O3-NaO2Rh, (0001) biaxial strain, ε = +3%; DFT-PBEsol; strain energy per atom: 17.60 meV atom⁻¹; mean biaxial stress (tension positive): 8.853 GPa; hole eff. mass (directional harmonic avg.): 8.967 m0
FeMo2 [Fmmm, no. 69], uniaxially strained by +3% along [001]; EAM (force field); mean atomic volume: 14.6 Å3/atom
Ni3O6W [R3, no. 146]; PET-OMat-S (machine-learned potential) (remark: without LO-TO splitting); maximum zone-center phonon frequency (no LO-TO splitting): 765 cm⁻¹
Pb2SSe [Imma, no. 74]; DFT (LDA); hole eff. mass (directional harmonic avg.): 0.114 m0
rock-salt ZnO [Fm-3m]; DFT (LDA); mean atomic volume: 9.4 Å3/atom; vs experimental value: ZnO (P63mc): volume = 11.90 Å³/atom (298 K, diffraction)
K3TaNb2O9 [Cmmm], +1% uniaxial strain along [010]; DFT-PBEsol; distance from Nb to its farthest first-shell neighbor: 2.000 angstrom; mean transverse normal strain: -0.258 %
ScInN2 [P4/mmm], +1.5% uniaxial strain along [001]; DFT-PBE; calculated energy gap: 0.32 eV
BiBrSn [P3m1, no. 156]; DFT (LDA) (remark: without LO-TO splitting); maximum zone-center phonon frequency (no LO-TO splitting): 138 cm⁻¹
Ag4BrCl4Cs2I [Pm, no. 6], uniaxially strained by -0.8% along [001]; PBE+D3(BJ); calculated minimum direct band gap: 2.339 eV
Hf3Se4Te4Zr, atomically thin sheet, +3% equibiaxial in-plane strain; DFT-PBE; average nearest-neighbor distance: 2.774 angstrom; thickness between the outermost atoms: 3.248 angstrom; shortest Se–X distance (X in the first shell): 2.694 angstrom; distance from Se to its farthest first-shell neighbor: 2.720 angstrom
AsIn2N [R3m, no. 160], (0001) biaxial strain, ε = -2%; PET-OMat-S (machine-learned potential); strain energy per atom: 6.257 meV atom⁻¹; mean biaxial stress (tension positive): -2.300 GPa
O3SiZn [C2/m, no. 12]; DFT-PBE (remark: doubtful); hole eff. mass (directional harmonic avg.): 1.139 m0
Ga3N2P [P3m1], -1.2% biaxial strain in the (0001) plane; DFT (r2SCAN); lattice parameter a: 3.359 angstrom; unit cell dimension c: 16.97 angstrom; mass density: 5.371 g/cm^3; average nearest-neighbor distance: 2.024 angstrom; shortest N–X distance (X in the first shell): 1.944 angstrom; distance from N to its farthest first-shell neighbor: 2.029 angstrom
MgO2Zn [P3m1, no. 156], (0001) biaxial strain, ε = +2%; PBE+D3(BJ); strain energy per atom: 5.389 meV atom⁻¹; mean biaxial stress (tension positive): 3.469 GPa
Au3In2Ag [C2/m]; DFT-PBEsol; average distance from the Ag site to its 8 nearest neighbors: 2.995 angstrom
IrNb2NiSi2 [R-3m, no. 166]; DFT-PBEsol; mean atomic volume: 16.3 Å3/atom
Li2AgAl [F-43m]; DFT-PBEsol; elastic-constant Debye temperature T_D: 367.6 K
Si2Ta [I4/mmm, no. 139]; DFT (r2SCAN) (remark: doubtful: differences from other cells or methods may come from unequal k-meshes, smearings or other settings); wavenumber of the lowest-lying optical phonon at the Brillouin zone centre (negative if imaginary): 270.7 cm⁻¹
AlGaIn2S6 [Cm, no. 8]; SevenNet-0 (machine-learned potential) (remark: without LO-TO splitting); maximum zone-center phonon frequency (no LO-TO splitting): 376 cm⁻¹
AlGaO3 [R3c, no. 161], (0001) biaxial strain, ε = -1%; DFT-PBE; calculated minimum direct band gap: 4.480 eV; vs experimental value: AlGaO3 (alloy, R-3c): band gap = 6.45 eV (film, XPS energy-loss onset)
HfN8Si5 [I-4, no. 82]; DFT-PBEsol; effective mass of electrons: 0.82 m0
Bi5SbSeTe8, sheet; DFT-PBEsol; hole eff. mass (directional harmonic avg.): 0.580 m0
LiInAsCl [R3m]; AM05; calculated energy gap: 0.94 eV
VS2, sheet; DFT-PBEsol (remark: doubtful: a missing or small moment may come from starting with too little spin, or none); work function φ: 5.50 eV
SbTe4 [P4/mcc, no. 124]; rev-vdW-DF2 (remark: doubtful); electronic density of states near the Fermi level (within about 0.2 eV): 0.428 states/eV per atom
NiAs-type BiPt [P6_3/mmc, no. 194]; DFT (LDA) (remark: doubtful); electronic density of states near the Fermi level (within about 0.2 eV): 0.479 states/eV per atom
Ge2Pt5RuSi [Pm, no. 6]; DFT-PBE; average distance from the Ru site to its 4 nearest neighbors: 2.446 angstrom
Ge3Pb3Si4 [Imm2, no. 44]; revPBE (remark: doubtful: it includes the strain energy of another functional's geometry); formation enthalpy: 0.28 eV/atom
AsCd2Cl [R3m, no. 160], (0001) biaxial strain, ε = +1.6%; WC (remark: without LO-TO splitting); maximum zone-center phonon frequency (no LO-TO splitting): 208 cm⁻¹
HfZrNbSe6, sheet, +0.75% biaxial strain in its plane; WC; work function φ: 5.23 eV
S2Sb2Te [I4/mmm, no. 139]; PET-OMat-S (machine-learned potential); mean atomic volume: 25.9 Å3/atom
Pt3S2Se4 [Cm, no. 8], uniaxially strained by +1% along [001]; DFT (LDA); lattice parameter a: 11.31 angstrom; unit-cell edge length b: 3.665 angstrom; unit cell dimension c: 7.980 angstrom; mass density: 9.699 g/cm^3; average nearest-neighbor distance: 2.438 angstrom; shortest S–X distance (X in the first shell): 2.395 angstrom